DFT results

## zinc-blende GaP (space group F-43m), on the lattice of AlP
HSE06@PBE results
theoretical smallest direct gap: 2.440 eV
experiment: unstrained GaP (zincblende, F-43m): smallest direct gap 2.78 eV (300 K, at zone centre)

## Sc₂In₃AlN₆ (space group Pm), [100] axis strained uniaxially by +1%
DFT (PBEsol) results
energy relative to the unstrained cell: 0.962 meV/atom
uniaxial stress, positive in tension: 2.815 GPa

## Rb₅PI₂ (space group P4/mmm), at 0.5 GPa
optB88-vdW results
theoretical smallest direct gap: 0.689 eV

## TaWS₃Te (space group P3m1)
optB88-vdW results
formation energy: -0.8 eV per atom

## MgZnTe2 (space group Cm)
PBE0@PBE results
theoretical band gap: 3.1 eV

## Cs₃CoBr₅ (space group I4/mcm), biaxially strained by +1% in the (001) plane
DFT (PBE) results
largest spin moment on one atom: 2.373 μB
energy relative to the unstrained cell: 0.325 meV/atom
mean in-plane stress, positive in tension: 0.117 GPa

## WReSSe₃ (space group P3m1)
DFT (PBE) results
density of states within about 0.2 eV of the Fermi level: 0.542 states/eV per atom
spin polarisation near the Fermi level: 20.45 %
largest spin moment on one atom: 0.405 μB

## Sr₂SnTiO₆ (space group Pmm2)
DFT (PBE) results
remark: doubtful
hole mass (harmonic mean over directions): 1.129 m_e

## CaAs₂O₆ (space group P-31m)
DFT (PBE) results
remark: doubtful
hole mass (harmonic mean over directions): 3.434 m_e

## YF₃ (space group Immm)
PBE+D3(BJ) results
volume: 15 Å³ per atom
experiment: YF3 (Pnma): volume 11.95 Å³/atom (diffraction)

## Cd₃HgZnTe₅ (space group Cm)
MACE-MPA-0 (machine-learned potential) results
shear modulus (Hill average): 13.71 GPa
Young's modulus (Hill average): 36.48 GPa
Poisson's ratio (Hill average): 0.331
longitudinal speed of sound in a polycrystal: 3.047 km/s
transverse speed of sound in a polycrystal: 1.532 km/s
elastic Debye temperature: 155.9 K

## CdZrCSe (space group P3m1), [0001] axis strained uniaxially by +1%
DFT-LDA results
energy relative to the unstrained cell: 0.533 meV/atom
uniaxial stress, positive in tension: 0.794 GPa

## Sn₃Ge₄Si₃ (space group Cm)
GFN1-xTB (tight binding) results
shear modulus (Hill average): 24.08 GPa
Young's modulus (Hill average): 64.22 GPa
Poisson's ratio (Hill average): 0.333
Vickers hardness (empirical estimate): 3.636 GPa
longitudinal speed of sound in a polycrystal: 4.510 km/s
transverse speed of sound in a polycrystal: 2.255 km/s

## ScCd₂ (space group Fd-3m)
DFT-LDA results
density of states within about 0.2 eV of the Fermi level: 1.117 states/eV per atom

## B2 AlCo (space group Pm-3m)
PBE+SOC results
density of states within about 0.2 eV of the Fermi level: 0.424 states/eV per atom

## NbV₃C₂N₂ (space group Pmm2)
PET-MAD-S 1.6 (machine-learned potential) results
bulk modulus: 280 GPa

## zincblende AlP
DFT (r2SCAN) results
theoretical smallest direct gap: 3.939 eV
experiment: smallest direct gap 3.62 eV (experimental value from Madelung's handbook)

## BaSr₂Ti₃O₉ (space group P4/mmm)
DFT (PBEsol) results
formation energy: -3.3 eV per atom

## Nb3VO8 (space group Cmmm), +2.4% uniaxial strain along [001], other dimensions held
DFT (PBEsol) results
theoretical band gap: 0.0 eV

## CsTlF₃ (space group Fm-3m), biaxially strained by -0.8% in the (110) plane
HSE06@PBE results
theoretical smallest direct gap: 3.802 eV

## LuGaAl2O6 (space group Cm)
PET-OMat-S (machine-learned potential) results
volume: 11 Å³ per atom

## GaB₄P₅ (space group Cm)
PET-OMAD-S (machine-learned potential) results
formation energy: -0.3 eV per atom

## W₃MoS₂Se₆ (space group P3m1), biaxially strained by +0.8% in the (0001) plane
HSE06@PBE results
theoretical band gap: 0.9 eV

## AlBN₂ (space group Cm), biaxially strained by -1% in the (001) plane
PW91 results
volume: 9 Å³ per atom

## BiSb₃SeTe₅ (space group Cm)
PBE+D3(BJ) results
lattice constant a: 19.93 Å
lattice constant b: 4.256 Å
lattice constant c: 7.384 Å
density: 6.898 g/cm³
mean distance to the nearest neighbour: 2.975 Å
β of the conventional cell: 97.08 °

## antiperovskite Sc3BIn (space group Pm-3m)
DFT (PBEsol) results
density of states within about 0.2 eV of the Fermi level: 0.955 states/eV per atom

## WMoS₂Se₂ (space group P-6m2), ε = +1.5% along [1-100], all other strain components zero
r²SCAN+D3(BJ)-ATM results
theoretical band gap: 0.8 eV
experiment: WMoS2Se2 (alloy, P63/mmc): optical gap 1.74 eV (nanostructure, UV-Vis absorbance)

## GeScSbS₄ (space group I-4m2)
PET-OMAD-S (machine-learned potential) results
volume: 21 Å³ per atom

## NiCdSb₃ (space group I4mm), constrained to the PtCdSb₃ lattice
DFT (r2SCAN) results
remark: doubtful
density of states within about 0.2 eV of the Fermi level: 0.562 states/eV per atom

## α-PbO, biaxially strained by -1.5% in the (001) plane
rVV10 results
energy relative to the unstrained cell: 3.220 meV/atom
mean in-plane stress, positive in tension: -1.624 GPa

## Sn₃GeO₄ (space group P2₁), biaxially strained by -2% in the (010) plane
rev-vdW-DF2 results
energy relative to the unstrained cell: 4.626 meV/atom
mean in-plane stress, positive in tension: -1.832 GPa

## MgSO4 (space group Cmcm)
DFT-LDA results
electron effective mass: 0.50 electron masses